Calculated properties

MnP-type NiSi (space group #62); optB86b-vdW; near-Fermi-level density of states (DOS, window half-width ≈ 0.2 eV): 0.257 states/eV per atom
CaZn2N2 (space group P-3m1); DFT-LDA; conduction-band effective mass: 0.16 m_0
tetragonal PbTiO3 (space group #99), under 20 GPa; PET-OMAD-S (machine-learned potential); elastic modulus C44: 105.6 GPa; νH: 0.311; polycrystalline longitudinal sound velocity: 6.614 km/s; transverse wave speed cT in a polycrystalline solid: 3.462 km/s; Debye temperature (elastic): 518.4 K; vs experiment: PbTiO3 (P4mm) at ambient pressure: C44 = 71 GPa (single crystal, Brillouin scattering); PbTiO3 (tetragonal perovskite, P4mm) at ambient pressure: Poisson's ratio = 0.2; PbTiO3 (P4mm) at ambient pressure: Debye temperature = 337 K (polycrystal, calorimetric, specific heat)
cubic Cs2AgBiCl6; DFT (PBEsol); cell parameter a: 10.67 Å; density: 4.344 g/cm3; nearest-neighbor distance averaged over all atoms: 2.873 Å; vs experiment: a = 10.777 Å (double perovskite)